First-principles data

- Fr5BrClI3 (space group P1, triclinic), Cm ordered phase, 37% dissimilar pairs: GGA-PBEsol volume 53.3 Å³ per atom
- Sr6AlInO2 (space group Fm-3m), -0.75% biaxial strain in the (001) plane: PET-MAD-S 1.6 (machine-learned potential) volume 28.0 Å³ per atom
- C18H10Cl2N2O4 (space group P21/c, monoclinic), external pressure of 6 GPa: PET-OMAD-S+D3(BJ) (machine-learned potential) volume 8.1 Å³ per atom [lab value: C18H10Cl2N2O4 (P21/c) at ambient pressure: volume = 10.73 Å³/atom (300 K, diffraction)]
- Mg2Pt4AlGa3 (space group C2/c, monoclinic): PET-OMAD-S (machine-learned potential) volume 16.6 Å³ per atom
- Na3InCl6 (space group R3, rhombohedral), external pressure of 2 GPa: LDA volume 22.0 Å³ per atom
- InGa3Tl4Se8 (space group P3m1): MACE-MPA-0+D3(BJ) (machine-learned potential) volume 28.2 Å³ per atom
- Ga2Al3P5 (space group R3m, rhombohedral): GGA-PBEsol volume 20.3 Å³ per atom
- rock-salt YN (space group Fm-3m): r²SCAN volume 14.7 Å³ per atom [lab value: volume = 14.65 Å³/atom (diffraction)]
- MgRuIn (space group Amm2, orthorhombic), biaxial ε_∥ = -3.6%, (001) plane: GGA-PBEsol volume 16.1 Å³ per atom
- Sr6SiGeO2 (space group P4/mmm, tetragonal): GGA-PBEsol volume 24.9 Å³ per atom
- grumiplucite (HgBi2S4): GGA-PBEsol volume 24.8 Å³ per atom [lab value: volume = 25.32 Å³/atom (diffraction)]
- CoReS4 (space group Cmmm, orthorhombic): r²SCAN volume 16.7 Å³ per atom